Within PBE+U, Ba3SrMn2O6 (Cc) is found to have an atomic volume of 18 A^3/atom. Ti4W3IrSi8 (Pm) (uniaxially strained by +3% along [010]) was studied in r2SCAN, where its atomic volume equals 14 A^3/atom. Within PBE, SmCrSn3 (P63/mmc) is found to have an atomic volume of 24 A^3/atom. Within PET-OMAD-S (machine-learned potential), Si9C (Cm) is found to have an atomic volume of 18 A^3/atom. Within PET-OMat-S (machine-learned potential), Cu2Ga3Al3 (P-4m2) is found to have an atomic volume of 15 A^3/atom. Within MACE-MPA-0+D3(BJ) (machine-learned potential), fluorite-type SiO2 (Fm-3m) is found to have an atomic volume of 8 A^3/atom. In experiments on SiO2 (P3221), the volume is 12.56 Å³/atom (298 K, diffraction). Nb2WMo (Cmm2) (uniaxially strained by -0.8% along [100]) was studied in PET-MAD-S 1.6 (machine-learned potential), where its atomic volume equals 17 A^3/atom. Within PET-OMat-S (machine-learned potential), In6Se7 (P21/m) (at a pressure of 0.5 GPa) is found to have an atomic volume of 27 A^3/atom. In the lab, In6Se7 (P21) at ambient pressure shows a volume of 25.55 Å³/atom (diffraction).